Calculated properties

compound, space group, case, theory, theoretical energy gap [eV], observed
CsNaS2, Imm2, -, rMS-RPBEl, 2.36, -
BeZnCd4S6, Cm, -, AM05, 1.61, -
TiVW, P3m1, -, HSE06, 0.00, -
Cd4SSe2Te, P-4m2, under 6 GPa pressure, PBEsol, 0.64, -
SnGe2Si6C, Cm, -, AM05, 0.29, -
SnGe3Si6, I-4m2, uniaxial [110] strain of -3%, LAK, 0.54, -
ScAuGe, P6_3mc, uniaxial [11-20] strain of +0.5%, HSE06, 0.00, -
ScAlN2, P-4m2, "biaxially strained by +2% in the (001) plane, cell otherwise fixed", GW (G0W0 from HSE06), 3.73, -
MgZnO2, R3m, +3.6% isotropic strain within the (10-10) plane, GW (G0W0 from r2SCAN), 3.38, "MgZnO2 (alloy, P63mc): band gap = 4.5 eV (film)"
Pt4ZrS5Se5, P3m1, -, HISS, 0.57, -
SrCa2SSe2, Immm, -3.6% isotropic strain within the (001) plane, GW (G0W0 from r2SCAN), 3.41, -
Lu4InGaN6, P2/m, -, HSE06, 2.08, -